At the HSE06+D3 level, BiNdOS2 (P4/nmm, No. 129) (remark: 4f moments left out) shows a net moment of 0.00 μB/atom.
According to r2SCAN+rVV10, PtBi3 (Im-3) has a density of 11.41 g/cm³, an energy above competing phases of 56 meV/atom, a cohesive energy of 3.59 eV/atom and a states at Fermi level of 0.54 per eV per atom.
At the GW (G₀W₀@r2SCAN) level, w-BN (P6_3mc, No. 186) shows a calculated band gap of 7.37 eV. As measured, BN (phase not stated) has a band gap of 6.4 eV (300 K, indirect).
At the r²SCAN level, LaCoTeO6 (P312) shows a shear modulus of 62 GPa and a Young's modulus of 165 GPa.
According to r²SCAN, SmPd5Ag4 (P4/mmm) has a phonon-limited resistivity at 300 K of 8.5 μΩ cm.
At the GGA-PBEsol level, LiMgCoB6 (Pmma) shows a calculated band gap of 0.00 eV.
At the r2SCAN+rVV10 level, HfO3Sn (R-3, No. 148) (temperature: 300) shows a mean lattice thermal conductivity with one isotope of each element at 300 K by the Boltzmann equation in r2SCAN of 10.15 W/(m K), a share of the heat-carrying phonons' scattering that is by four-phonon collisions at 300 K by the Boltzmann equation in r2SCAN of 6.0 % and a free path beyond which half of the heat is carried at 300 K by the Boltzmann equation in r2SCAN of 132.0 nm.
According to r²SCAN, an Al4O12Si3(011) slab (Pnma, No. 62) has an ionization energy of 7.06 eV.
At the HSE level, defect chalcopyrite Al2Te4Zn shows a calculated least direct gap of 2.53 eV, a density of 4.80 g/cm³ and an energy above competing phases of -10 meV/atom. Experiment gives Al2Te4Zn (I-4) a density of 4.95 g/cm³ (defect chalcopyrite, structure assignment uncertain).
At the r2SCAN+rVV10 level, Ba3O5S2Sn2 (I2_13, No. 199) shows a density of 4.98 g/cm³, an energy above competing phases of 259 meV/atom and a cohesive energy of 4.96 eV/atom.
According to a learned potential, on a structure that the potential relaxed and DFT didn't, Cu5Ge3 (I4/mcm, No. 140) has a volume by a learned potential, on a structure that it relaxed and DFT didn't of 13.92 Å³ per atom, a formation energy by a learned potential, on a structure that it relaxed and DFT didn't of 0.160 eV per atom and an energy above rivals by a learned potential, on a structure that it relaxed and DFT didn't of 194 meV per atom.
At the r²SCAN level, a NiOsSb2Zr2(113) slab (P-4m2, No. 115) (no spin) shows a surface energy of 1.83 J/m2.
According to HSE, CGaGeN (P3m1, No. 156) has a volume of 11.6 Å³/atom.
At the HSE level, La2O10SSe2 (C2/c, No. 15) (temperature: 300) shows a lattice thermal conductivity in its best direction at 300 K by the Boltzmann equation in HSE06 of 0.94 W/(m K), a mean lattice thermal conductivity with one isotope of each element at 300 K by the Boltzmann equation in HSE06 of 0.80 W/(m K), a share of the heat-carrying phonons' scattering that is by four-phonon collisions at 300 K by the Boltzmann equation in HSE06 of 31.2 %, a free path beyond which half of the heat is carried at 300 K by the Boltzmann equation in HSE06 of 4.5 nm, a lattice thermal conductivity along a at 300 K by the Boltzmann equation in HSE06 of 0.73 W/(m K) and a lattice thermal conductivity along b at 300 K by the Boltzmann equation in HSE06 of 0.94 W/(m K).
At the r²SCAN level, BaCa2Te3 (P-3m1, No. 164) shows a net moment of 0.00 μB/atom.
According to Boltzmann equation in PET-MAD, on a structure that the potential relaxed and DFT didn't, AcBaC4CoNi (P4_1, No. 76) (temperature: 300) has a mean lattice thermal conductivity at 300 K by the Boltzmann equation in a learned potential of 1.48 W/(m K), a lattice thermal conductivity in its best direction at 300 K by the Boltzmann equation in a learned potential of 1.59 W/(m K), a lattice thermal conductivity in its worst direction at 300 K by the Boltzmann equation in a learned potential of 1.27 W/(m K), a ratio of the best direction's lattice thermal conductivity to the worst's at 300 K by the Boltzmann equation in a learned potential of 1.25, a mean lattice thermal conductivity with one isotope of each element at 300 K by the Boltzmann equation in a learned potential of 1.49 W/(m K) and a mean width of the phonons, as a share of their frequency, at 300 K by the Boltzmann equation in a learned potential of 3.14 %.
According to HSE, AgCuRbTaTe4 (Ama2, No. 40) has a calculated band gap of 1.80 eV.
At the r2SCAN+rVV10 level, In5RbTe8 (I-4m2, No. 119) shows an energy of formation of -0.53 eV/atom.
At the r2SCAN+rVV10 level, Al2BiP2S8SbTe (P1, No. 1) shows a net moment of 0.00 μB/atom.
According to an optimally tuned hybrid (PBE-based, with a spin-orbit correction), LiCu3H4 (I-42m) has a calculated excess of the least direct gap over the band gap, by the optimally tuned hybrid of 0.91 eV.
According to r²SCAN, AlAsSi8 (R3m, No. 160) has an energy of formation of -0.08 eV/atom.
According to r²SCAN, a BRh(10-10) slab (P-6m2, No. 187) has a surface energy of 1.73 J/m2.
According to HSEsol, of the electrons alone, at long wavelengths, LaSc3C3 (R3c) has a birefringence of 0.212 and a refractive index of 3.893.
According to r²SCAN, KBeSb (P63/mmc) has a net moment of 0.00 μB/atom.
According to r²SCAN, N2ScZr (P4/mmm, No. 123) has a shear modulus of 179 GPa and a Young's modulus of 431 GPa.
According to r²SCAN, the (10-14) surface of Ta6Zn7 (R-3m) has a work function of 4.19 eV.
At the r2SCAN+rVV10 level, Nb3TeIBr3Cl3 (P-3m1) shows an energy of formation of -1.23 eV/atom.
According to derived from AMSET without the carriers' screening of phonons (r2SCAN's bands fitted to HSE06's, with spin-orbit coupling), and from the phonons' Boltzmann equation (r2SCAN), BaCuS3Sc (Cmcm, No. 63) has a peak figure of merit with electrons at 600 K for the lattice scaled from 300 K of 0.13.
According to r²SCAN, Bi2WO6 (Pbcn) has a volume of 14.0 Å³/atom. Measurements on Bi2WO6 (Pca21) find a volume of 13.53 Å³/atom (296 K, diffraction).
According to r²SCAN, a BaBiSe3(001) slab (P2_12_12_1, No. 19) has an ionization energy of 5.12 eV.
According to r²SCAN, CsInSb2As2 (C2) has a volume of 37.1 Å³/atom.
At the HSE level, Ca2SiTeZn (P6_3/mmc, No. 194) shows a calculated least direct gap of 1.49 eV, a density of 3.92 g/cm³ and an energy above competing phases of 26 meV/atom.